Calculated properties

A-type Lu2O3 [P-3m1] was studied in PBE, where its volume per atom equals 12.7 Å3/atom. Experimentally, Lu2O3 (I213) has a volume of 13.94 Å³/atom (diffraction). Within PBE0@PBE, the MgZn2S2Se(11-20) surface [P3m1] (slab thickness = 7.8 Å) is found to have an IP of 7.17 eV. Cu substituting for Cd (site 3 of 4) in Cd6Se5Te [R3] (1 in 12) was studied in LDA (remark: doubtful), where its net spin magnetisation per cell equals 0.416 Bohr magnetons and its largest local magnetic moment (spin contribution) equals 0.093 Bohr magnetons. Within r2SCAN, copper incorporated on the iron sublattice in FeNiSi4 [R-3m] (substituted fraction x = 1/4) is found to have an average DOS within approximately ±0.4 eV of the Fermi level of 0.271 states/eV per atom. A sheet of Sb6SSe2Te6 [Cm] (2 layers) was studied in PBE+D3(BJ), where its reciprocal of the direction-averaged inverse hole effective mass equals 0.326 m_0. Within PBEsol, zirconium titanate [C2/m] is found to have a calculated lowest direct band-gap energy E_dir of 2.983 eV. In the lab, ZrTiO4 (alloy, Pbcn) shows a band gap of 3.65 eV (diffuse reflectance at room temperature). Gallium incorporated on the zinc sublattice in ZnGePAs [R3m] (substituted fraction x = 1/7) was studied in LDA, where its energy of substitution equals -0.35 eV. Within PBEsol, the neutral nitrogen interstitial in Cu3Au5 [I4/mmm] (supercell of 32 atoms) is found to have an average DOS within approximately ±0.4 eV of the Fermi level of 0.312 states/eV per atom. A (11-20) film of NiAl (about 8 Å thick ({110} on the underlying cubic axes)) was studied in rev-vdW-DF2, where its average DOS within approximately ±0.2 eV of the Fermi level equals 0.587 states/eV per atom. Within PET-OMat-S (machine-learned potential), Ni2GeSi [Pmc2_1] is found to have a G_VRH of 56.06 GPa and a Hill-averaged Young's modulus of 149.3 GPa. A neutral arsenic-site vacancy (site 4 of 5) in Ga4AlAs5 [R3m] (40-atom simulation cell, with respect to the elemental phases) was studied in PET-OMat-S+D3(BJ) (machine-learned potential), where its defect formation enthalpy ΔHf equals 3.51 eV. A sheet of ZrTiTe2P was studied in LDA, where its average DOS within approximately ±0.4 eV of the Fermi level equals 0.455 states/eV per atom.